Calculated properties

1. Al$_{6}$P$_{5}$As in C222: GGA-PBEsol formation energy -0.6 eV/atom
2. Ca$_{2}$BiTaO$_{6}$ in R$\bar{3}$: r²SCAN formation energy -2.7 eV/atom
3. AgAuAl$_{2}$O$_{4}$ in P$\bar{6}$m2, superlattice with 1/1 periodicity: r²SCAN formation energy -2.2 eV/atom
4. NaNiO$_{2}$ in P2$_{1}$/c: r²SCAN formation energy -1.4 eV/atom
5. HfNbW₂C₄ in Cmmm: optB88-vdW formation energy -0.4 eV/atom
6. zinc-blende CdS in F-43m: RPA@r²SCAN formation energy -0.9 eV/atom [experiment: formation enthalpy = -148 kJ/mol, or -0.765 eV per atom (give or take 0.022, at 298 K, by oxide melt solution calorimetry)]
7. Ca3ZnAl3Cd2 in P-62m: TM (remark: doubtful: it includes the strain energy of another functional's geometry) formation energy -0.2 eV/atom
8. Rh$_{2}$CuAl$_{4}$ in P4/mmm: WC (remark: doubtful: it includes the strain energy of another functional's geometry) formation energy -0.6 eV/atom
9. CdZn4Te5 in P3m1: SG4 (remark: doubtful: it includes the strain energy of another functional's geometry) formation energy -0.3 eV/atom
10. FeIrRhGe in F$\bar{4}$3m: RPA@PBEsol (remark: doubtful: it includes the strain energy of another functional's geometry) formation energy -0.2 eV/atom
11. TiWAl in P6$_{3}$/mmc: PET-MAD-S 1.6 (machine-learned potential) formation energy -0.2 eV/atom
12. ScInS$_{2}$ in R$\bar{3}$m: MS-PBEl formation energy -1.3 eV/atom
13. LaYPt$_{2}$B$_{2}$N$_{2}$ in P4mm: r²SCAN formation energy -1.3 eV/atom
14. Sc3ZnO in P63/m: HSE (remark: doubtful: it includes the strain energy of another functional's geometry) formation energy -1.4 eV/atom
15. Ba$_{4}$CuZn in P4/mmm: HSE formation energy 0.0 eV/atom
16. Mg$_{2}$ZrS$_{3}$O in Cm: MACE-MPA-0 (machine-learned potential) formation energy -1.7 eV/atom
17. Cs2TaOBr3Cl2 in Fmm2: DFT-LDA formation energy -2.2 eV/atom
18. Cs$_{2}$HgSe in Fm$\bar{3}$m: HSE formation energy -0.8 eV/atom
19. Cd2SeTe in P3m1: r²SCAN+D3(BJ) formation energy -0.6 eV/atom
20. Cd5ZnTe3SSe2 in Cm: PET-OMat-S (machine-learned potential) formation energy -0.5 eV/atom
21. Ti$_{2}$ZnN in R$\bar{3}$m: r²SCAN+D3(BJ)-ATM formation energy -1.2 eV/atom
22. WNi2 in Immm: GGA-PBEsol formation energy -0.1 eV/atom
23. Zn$_{3}$HgS$_{4}$ in Amm2: HSE formation energy -0.7 eV/atom
24. MgTiNiCu in F$\bar{4}$3m: SCAN formation energy -0.2 eV/atom
25. TaPd in P4/nmm: DFT-LDA formation energy -0.4 eV/atom
26. Na$_{2}$In$_{2}$S$_{3}$Se in C2: r²SCAN formation energy -1.1 eV/atom
27. Sn$_{3}$Si$_{2}$ in I4$_{1}$/amd: r²SCAN formation energy 0.2 eV/atom
28. ScAlGa in Cmcm: GGA-PBEsol formation energy -0.5 eV/atom
29. CaMg$_{2}$Se$_{3}$ in Immm: SCAN+rVV10 formation energy -1.7 eV/atom
30. Ti$_{4}$GaSn in P$\bar{6}$m2: r²SCAN+SOC formation energy -0.4 eV/atom
31. CaPd$_{2}$Zn$_{2}$ in I4/mmm: PET-OMat-S (machine-learned potential) formation energy -0.5 eV/atom
32. Sc$_{6}$TeO$_{12}$ in R$\bar{3}$: GGA-PBEsol formation energy -3.1 eV/atom